Computed values

monoclinic Co(BF4)F in C2/c, monoclinic | r2SCAN+U | average phonon frequency of the Co atoms: 207 cm^-1 | average phonon frequency of the B atoms: 902 cm^-1 | average phonon frequency of the F atoms: 347 cm^-1
rhombohedral Cu3Mg2SbO6 in R-3c, rhombohedral | r2SCAN+SOC (remark: The undoped crystal's own electrons and holes change the coefficient by 10 μV/K or more up to 10¹⁸ per cm³ at 900 K, and the second set's often at heavier doping and lower temperature too. Those values hang on the gap, and on giving electrons and holes the same relaxation time. r2SCAN usually makes a gap too narrow. HSE06 gives these bands a gap of 2.50 eV) | undoped Seebeck coefficient at 900 K: -493 uV/K
Ba3SrZn2W2O12 in R3m, electrons | HSE06+SOC | S at carrier concentration 1e+18 cm⁻³ and T = 900 K: -787 uV/K | S at carrier concentration 1e+19 cm⁻³ and T = 900 K: -589 uV/K | S at carrier concentration 1e+20 cm⁻³ and T = 900 K: -391 uV/K | S at carrier concentration 1e+21 cm⁻³ and T = 900 K: -195 uV/K
tetragonal Sr5BiNi2O10 in I4/mmm, tetragonal | r2SCAN+U | NN Ni–O separation: 1.88 Å | NN Bi–O separation: 2.21 Å | NN Sr–O separation: 2.39 Å
NiB4O7 in Cmcm | r2SCAN+U | cV(298 K): 0.689 J/(g K)
orthorhombic BaMn2O4(O2)2 in Fddd, orthorhombic | r2SCAN | net magnetization: 0.00 μB/atom
monoclinic Sr2Zn3(PO4)2(TeO3)2 in P21/c, monoclinic, positive charge carriers (holes) | r2SCAN+SOC (remark: The holes are so heavy that they may hop rather than move in bands, which the calculation assumes) | S at carrier concentration 1e+18 cm⁻³ and T = 300 K: 765 uV/K | S at carrier concentration 1e+19 cm⁻³ and T = 300 K: 566 uV/K | S at carrier concentration 1e+20 cm⁻³ and T = 300 K: 367 uV/K | S at carrier concentration 1e+21 cm⁻³ and T = 300 K: 163 uV/K
hexagonal LaZnAl11O19 in P63mc, hexagonal | r2SCAN | u_rms of O along c at 298 K: 0.063 Å | square root of the mean-square displacement (MSD) of O along an axis normal to c at 298 K: 0.062 Å
monoclinic Sm4N2S3 in C2/m, monoclinic, at 600 K | r2SCAN | cubic anharmonicity of the forces at classical thermal amplitudes as a percentage of the harmonic term: 21 | % of heat-carrying phonon scattering from 4ph processes: 11 | off-diagonal contribution to lattice thermal conductivity in percent: 5
corundum-type In2O3 in R-3c, rhombohedral | r2SCAN | highest polar LO phonon frequency: 602 cm^-1
tetragonal Tl2PdCl4 in P4/mmm, tetragonal | r2SCAN+rVV10 (remark: without LO-TO splitting) | highest Γ-point phonon frequency: 317 cm^-1 [measured: highest zone-centre phonon = 325.5 cm⁻¹ (powder, far-infrared absorption)]
4H-ZnSe, negative charge carriers (e⁻) | r2SCAN+SOC | (PF/τ)_max (300 K): 1.4 ×10¹⁰ W/(m K² s) | (PF/τ)_max (600 K): 3.9 ×10¹⁰ W/(m K² s) | (PF/τ)_max (900 K): 7.0 ×10¹⁰ W/(m K² s)
orthorhombic Cu4ZnFeGe2S8 in Amm2, orthorhombic, at 300 K | r2SCAN | frequency at which the normalised accumulated lattice thermal conductivity for 100 nm crystallites reaches 50%: 55 cm^-1 | frequency at which the normalised accumulated lattice thermal conductivity for 100 nm crystallites reaches 90%: 113 cm^-1
rhombohedral Bi3InS6 in R3m, rhombohedral, positive charge carriers (holes) | r2SCAN+SOC (remark: The undoped crystal's own electrons and holes change the coefficient by 10 μV/K or more up to 10¹⁸ per cm³ at 600 K and up to 10¹⁹ at 900 K, and the second set's often at heavier doping and lower temperature too. Those values, of which some even have their sign reversed, hang on the gap, and on giving electrons and holes the same relaxation time. r2SCAN usually makes a gap too narrow. HSE06 gives these bands a gap of 0.81 eV) | S at carrier concentration 1e+18 cm⁻³ and T = 600 K: 507 uV/K | S at carrier concentration 1e+19 cm⁻³ and T = 600 K: 379 uV/K | S at carrier concentration 1e+20 cm⁻³ and T = 600 K: 199 uV/K | S at carrier concentration 1e+21 cm⁻³ and T = 600 K: 114 uV/K
tetragonal YC2 in I4/mmm, tetragonal | r2SCAN | plasma frequency: 7.0 eV | square root of the mean-square Fermi velocity: 1.02 ×10⁶ m/s | logarithmic moment ωln of the Eliashberg function: 25 meV | λ-weighted rms phonon frequency √⟨ω²⟩: 46 meV | electron-phonon coupling constant λ times mean square phonon energy: 1200 meV² | phonon energy at which the cumulative electron-phonon coupling λ(ω) reaches half its total: 18 meV
In2SnS in I-42d, at 300 K | r2SCAN+rVV10 | upper cut-off frequency enclosing 50% of the integrated spectral thermal conductivity κ(ω): 27 cm^-1 | upper cut-off frequency enclosing 90% of the integrated spectral thermal conductivity κ(ω): 84 cm^-1
orthorhombic TaPtS5 in Cmcm, orthorhombic, negative charge carriers (e⁻) | HSE06+SOC | S at carrier concentration 1e+18 cm⁻³ and T = 900 K: 3 uV/K | S at carrier concentration 1e+19 cm⁻³ and T = 900 K: 3 uV/K | S at carrier concentration 1e+20 cm⁻³ and T = 900 K: 3 uV/K | S at carrier concentration 1e+21 cm⁻³ and T = 900 K: -4 uV/K
monoclinic CaAuScSe3 in P21/m, monoclinic | r2SCAN+SOC (remark: The undoped crystal's own electrons and holes change the coefficient by 10 μV/K or more up to 10¹⁹ per cm³ at 300 K, up to 10²⁰ at 600 K and up to 10²⁰ at 900 K, and the second set's often at heavier doping and lower temperature too. Those values hang on the gap, and on giving electrons and holes the same relaxation time. r2SCAN usually makes a gap too narrow. HSE06 gives these bands a gap of 0.18 eV) | undoped σ/τ along the least conducting axis at 300 K: 0.36 ×10¹⁸ per Ω m s | undoped σ/τ along the least conducting axis at 600 K: 0.69 ×10¹⁸ per Ω m s | undoped σ/τ along the least conducting axis at 900 K: 0.93 ×10¹⁸ per Ω m s
Si3As4 in P-43m, at 300 K | r2SCAN | lattice contribution to the thermal conductivity: 21 W/m-K | monoisotopic lattice thermal conductivity: 21 W/m-K | lattice thermal conductivity of a polycrystal with 100 nm grains: 11 W/m-K | lattice component of thermal diffusivity: 12 mm²/s | CV/V: 1.70 MJ/(m³ K) | specific-heat-weighted anharmonic phonon linewidth in percent of frequency: 0.43
cubic Mg3HgS4 in P-43m, cubic, at 300 K | r2SCAN | upper cut-off frequency enclosing 50% of the integrated spectral thermal conductivity κ(ω): 97 cm^-1 | upper cut-off frequency enclosing 90% of the integrated spectral thermal conductivity κ(ω): 159 cm^-1
Sr2(SO3)(SO4) in Cm | r2SCAN | elastic stiffness C44: 38.4 GPa | elastic stiffness C55: 29.7 GPa | elastic stiffness C66: 7.4 GPa | elastic stiffness C15: 3.7 GPa | elastic stiffness C25: 14.3 GPa | elastic stiffness C35: 8.4 GPa
orthorhombic Sc5Pd4Si6 in Immm, orthorhombic | r2SCAN | Si rms displacement from equilibrium along a, ⟨u_a²⟩^(1/2), at 298 K: 0.070 Å | r.m.s. amplitude of vibration of silicon parallel to the b axis at 298 K: 0.068 Å | u_rms of Si along c at 298 K: 0.077 Å
Ti3Se2 in I4/mmm | r2SCAN | plasma frequency: 2.9 eV | square root of the mean-square Fermi velocity: 0.40 ×10⁶ m/s | spin-summed density of states at the Fermi energy: 0.38 per eV per atom | electron-phonon coupling strength: 0.25 | electron–phonon transport coupling constant λtr: 0.30 | phonon energy at which the cumulative transport electron-phonon coupling reaches half its total: 19 meV
monoclinic Ba6Te5Se in C2/m, monoclinic, at 600 K | r2SCAN+rVV10 | cubic anharmonicity of the forces at classical thermal amplitudes as a percentage of the harmonic term: 28 | % of heat-carrying phonon scattering from 4ph processes: 21
tetragonal BaNd2PdO5 in P4/mbm, tetragonal | HSE06 | high-frequency relative permittivity: 4.74 | refractive index: 2.18 | optical birefringence: 0.081 | reflectance in the transparent region below the gap: 0.137 | electronic polarisability: 17.9 Å³ per formula unit
Ag2S3 in Fdd2 | r2SCAN+SOC (remark: The undoped crystal's own electrons and holes change the coefficient by 10 μV/K or more up to 10¹⁸ per cm³ at 900 K, and the second set's often at heavier doping and lower temperature too. Those values hang on the gap, and on giving electrons and holes the same relaxation time. r2SCAN usually makes a gap too narrow. HSE06 gives these bands a gap of 1.71 eV) | undoped thermopower S at 600 K with relaxation time inversely proportional to the DOS: 612 uV/K | undoped thermopower S at 900 K with relaxation time inversely proportional to the DOS: 477 uV/K
cubic MnInCr4Se8 in F-43m, cubic, at 300 K | r2SCAN | cubic anharmonicity of the forces at classical thermal amplitudes as a percentage of the harmonic term: 19 | % of heat-carrying phonon scattering from 4ph processes: 5 | off-diagonal contribution to lattice thermal conductivity in percent: 3
monoclinic Na4MgSi2Se6 in C2, monoclinic | r2SCAN (remark: signs depend on the cell's orientation) | electronic contribution to the Pockels coefficient r22: 0.49 pm/V | electronic contribution to the Pockels coefficient r61: -0.02 pm/V | electronic contribution to the Pockels coefficient r32: -0.31 pm/V | electronic contribution to the Pockels coefficient r41: -0.02 pm/V | electronic contribution to the Pockels coefficient r52: -0.03 pm/V | electronic contribution to the Pockels coefficient r43: -0.28 pm/V
HgZnTe2 in I-42d, at 300 K | r2SCAN+rVV10 | frequency at which the normalised accumulated lattice thermal conductivity for 100 nm crystallites reaches 50%: 35 cm^-1 | frequency at which the normalised accumulated lattice thermal conductivity for 100 nm crystallites reaches 90%: 82 cm^-1
tetragonal Zr2FeNiSb2 in I-42d, tetragonal | r2SCAN | maximum phonon frequency: 300 cm^-1 | frequency of the highest longitudinal optical (LO) mode at the Γ point: 300 cm^-1 | average phonon frequency: 183 cm^-1 | Debye temperature from the first moment of the phonon density of states: 351 K | widest phononic band gap: 0 cm^-1 | zero-point energy (ZPE): 34.0 meV/atom
HfZr2Ni4Sb4 in I-42m | r2SCAN | Frohlich constant for electrons: 0.219 | electron polaron binding energy Ep: 6.6 meV | effective mass of the electron polaron: 0.92 m0 | mean longitudinal optical phonon energy: 30 meV
cubic TmCu2In in Fm-3m, cubic | r2SCAN | Tc for a Coulomb pseudopotential of 0.10 with 4f moments neglected: 0.18 K | Tc for a Coulomb pseudopotential of 0.16 with 4f moments neglected: 0.00 K